{"formula": "V6NiSi", "sg": "Pm-3", "case": "1 + 1 superlattice", "xc": "GGA-PBEsol", "net spin moment [μ_B/atom]": 0.14}
{"formula": "LiMg", "sg": "P6̄m2", "case": "SL with (m, n) = (1, 1)", "xc": "GGA-PBE", "D(E) averaged from about 0.4 eV below to about 0.4 eV above EF [states/eV per atom]": 0.452}
{"formula": "HfSn₃Se₄S₄", "sg": "R3m", "case": "SL with (m, n) = (1, 1)", "xc": "LAK", "remark": "doubtful: it includes the strain energy of another functional's geometry", "formation energy [eV atom⁻¹]": -0.68}
{"formula": "Cu₂ScAlO₄", "sg": "P3̄m1", "case": "SL with (m, n) = (1, 1)", "xc": "GGA-PBEsol", "formation energy [eV atom⁻¹]": -2.21}
{"formula": "BiSbTe3", "case": "sheet, two layers, parallel, Te over a deeper Te", "xc": "r2SCAN meta-GGA", "remark": "doubtful", "ionization potential [eV]": 4.97}
{"formula": "TaS₂", "case": "nanosheet, bilayer, parallel stacking, S over Ta", "xc": "GGA-PBEsol", "work function φ [eV]": 6.05}
{"formula": "GaAlP₂", "sg": "Pmc2₁", "xc": "GGA-PBEsol", "reciprocal of the direction-averaged inverse hole effective mass [m0]": 0.344}
{"formula": "Ca2SrMgSi2", "sg": "Pmc21", "case": "1 + 1 superlattice", "xc": "optB88-vdW", "computed energy band gap [eV]": 0.25}
{"formula": "Cd₄S₂TeSe", "sg": "P4̄m2", "case": "SL with (m, n) = (3, 3)", "xc": "GGA-PBEsol", "ρ [g/cc]": 5.361, "average nearest-neighbor distance [Å]": 2.592, "lattice parameter along the a axis [Å]": 4.305, "c [Å]": 36.12, "average distance between Te and its 4 nearest neighbours [Å]": 2.776, "average distance between Se and its 4 nearest neighbours [Å]": 2.633}
{"formula": "Ni₂SSe", "sg": "P6̄m2", "xc": "r2SCAN meta-GGA", "D(E) averaged from about 0.4 eV below to about 0.4 eV above EF [states/eV per atom]": 0.689}
{"formula": "YNiCo", "sg": "Imma", "xc": "GGA-PBE", "computed energy band gap [eV]": 0.00}
{"formula": "Ga₂TeSe", "case": "nanosheet, bilayer, parallel stacking, Te over Ga", "xc": "r2SCAN+D3(BJ)", "lattice parameter along the a axis [Å]": 3.918, "average nearest-neighbor distance [Å]": 2.496, "thickness between the outermost atoms [Å]": 13.11, "interlayer separation d (center to center) [Å]": 8.268}
{"formula": "VS2", "case": "sheet", "xc": "DFT-LDA", "net spin moment [μ_B/atom]": 0.11}
{"formula": "MoVS4", "sg": "P-6m2", "xc": "LDA (VWN)", "computed energy band gap [eV]": 0.00}
{"formula": "PbSi₂Ge₃", "sg": "Imm2", "xc": "DFT-LDA", "D(E) averaged from about 0.4 eV below to about 0.4 eV above EF [states/eV per atom]": 0.062, "Voigt–Reuss–Hill shear modulus [GPa]": 48.31, "Young's modulus (Voigt–Reuss–Hill average) [GPa]": 117.9, "maximum zone-centre phonon frequency ω_max of the modelled cell [1/cm]": 402.4, "Poisson's ratio (Hill)": 0.220, "polycrystalline P-wave velocity [km s⁻¹]": 4.823}
{"formula": "L21 Co₂MnTi", "xc": "PW91", "net spin moment [μ_B/atom]": 1.23}
{"formula": "Mg₂CdAsP", "sg": "P4̄m2", "case": "SL with (m, n) = (2, 2)", "xc": "MACE-MPA-0 (machine-learned potential)", "average volume per atom [Å³/atom]": 21.1}
{"formula": "SbAlNAs", "sg": "P3m1", "xc": "GGA-PBEsol", "formation energy [eV atom⁻¹]": 0.00}
{"formula": "Nb₂TiVSi₄", "sg": "Pmm2", "xc": "GGA-PBE", "D(E) averaged from about 0.4 eV below to about 0.4 eV above EF [states/eV per atom]": 0.557}
{"formula": "BaSrF₄", "sg": "P4/nmm", "case": "SL with (m, n) = (2, 2)", "xc": "PET-MAD-S 1.6+D3(BJ) (machine-learned potential)", "formation energy [eV atom⁻¹]": -4.27}
{"formula": "CdMg₃S₄", "sg": "Cm", "xc": "PBE+D3(BJ)", "remark": "doubtful: it includes the strain energy of another functional's geometry", "formation energy [eV atom⁻¹]": -1.32}
{"formula": "Ti₂AlC MAX phase", "sg": "P6₃/mmc", "xc": "GGA-PBE", "D(E) averaged from about 0.4 eV below to about 0.4 eV above EF [states/eV per atom]": 0.391}
{"formula": "Pb₂GeSi", "sg": "P4̄m2", "xc": "GGA-PBEsol", "average volume per atom [Å³/atom]": 30.4}
{"formula": "Ag₂InGaSe₄", "sg": "P222₁", "case": "SL with (m, n) = (2, 2)", "xc": "r2SCAN meta-GGA", "average volume per atom [Å³/atom]": 26.5}
{"formula": "Li₆O₂BrCl", "sg": "P4/mmm", "case": "SL with (m, n) = (1, 1)", "xc": "TPSS", "computed energy band gap [eV]": 4.84}
{"formula": "MgZnSSe", "sg": "Pm", "case": "2 + 2 superlattice", "xc": "GGA-PBE", "average volume per atom [Å³/atom]": 23.3}
{"formula": "Sb₂Se₂Te", "case": "nanosheet", "xc": "HSE06@PBE", "computed minimum direct band gap [eV]": 1.288}
{"formula": "Mg₂RbAgF₆", "sg": "P4/mmm", "case": "SL with (m, n) = (1, 1)", "xc": "GGA-PBE", "remark": "doubtful", "reciprocal of the direction-averaged inverse hole effective mass [m0]": 3.073}
{"formula": "Cs₂TlInCl₆", "sg": "Fm3̄m", "case": "SL with (m, n) = (1, 1)", "xc": "SCAN", "reciprocal of the direction-averaged inverse hole effective mass [m0]": 0.666}
{"formula": "BiAlO₃", "sg": "R3m", "xc": "HSE06 hybrid DFT", "computed energy band gap [eV]": 3.84}
{"formula": "wurtzite CdSe", "xc": "PET-OMAD-S+D3(BJ) (machine-learned potential)", "average volume per atom [Å³/atom]": 27.3, "lab value": "volume 28.05 Å³/atom (diffraction)"}
{"formula": "LaTeF", "sg": "P6₃mc", "xc": "r2SCAN meta-GGA", "remark": "doubtful", "conduction-band effective mass [m0]": 1.46}